Computed values

| formula | space group | system | experiment | method | result |
|---|---|---|---|---|---|
| wurtzite InP | P63mc | - | InP (F-43m): volume 25.27 Å³/atom (diffraction) | GGA-PBEsol | atomic volume 25.3 Å3/atom |
| iodine | I4/mmm | - | I (Cmce): band gap 1.3 eV | HSE06+D3(BJ) | calculated band gap 0.00 eV |
| Ti₂NbVO₈ | P2/m | - | - | r2SCAN meta-GGA | magnetization M 0.17 μ_B/atom |
| Ag2Cr3TaS8 | R-3m | spins parallel | - | MVS | magnetization M 0.64 μ_B/atom |
| CuAlF₅ | Immm | - | - | rSCAN | calculated band gap 0.84 eV |
| MgHg₂Te₃ | Cc | - | - | r2SCAN meta-GGA | effective mass of electrons 0.06 m_e |
| indium tantalate | Cmc2₁ | - | - | r2SCAN meta-GGA | effective mass of electrons 0.49 m_e |
| In2PbMnCl6 | R-3 | - | - | r2SCAN meta-GGA | atomic volume 29.1 Å3/atom |
| MoMnGaC | P3̄m1 | - | - | r2SCAN meta-GGA | enthalpy of formation -0.18 eV/atom |
| CdH₁₂TeO₉ | R3 | 1.5 GPa | - | HSE06 hybrid DFT | a-axis length 9.178 Å; lattice constant c 8.816 Å; theoretical density 3.068 g/cm3; nearest-neighbor distance averaged over all atoms 1.163 Å; minimum first-shell coordination distance d_min of Cd 2.279 Å; distance from Cd to its farthest first-shell neighbor 2.318 Å |
| V3Se4 | P-1 | -1.5% uniaxial strain along [001] | unstrained V3Se4 (C2/m): volume 18.24 Å³/atom (diffraction) | GGA-PBEsol | atomic volume 16.9 Å3/atom |
| Pb₂ZrO₆ | P3̄m1 | - | - | MACE-MPA-0 (machine-learned potential) | min. optical phonon freq. at Γ (imag. as negative) 75.53 cm-1 |
| Au₃AgSn₄ | R3 | - | - | SevenNet-l3i5 (machine-learned potential) | atomic volume 23.0 Å3/atom |
| Rb₂TiCl₅ | P4/mmm | - | - | GGA-PBEsol | magnetization M 0.12 μ_B/atom |
| HgZnSi₂O₆ | P3m1 | - | - | r2SCAN meta-GGA | atomic volume 10.5 Å3/atom |
| alpha-cristobalite GeO2 | P41212 | - | GeO2 (P42/mnm): volume 9.22 Å³/atom (diffraction) | MACE-MPA-0 (machine-learned potential) | atomic volume 16.1 Å3/atom |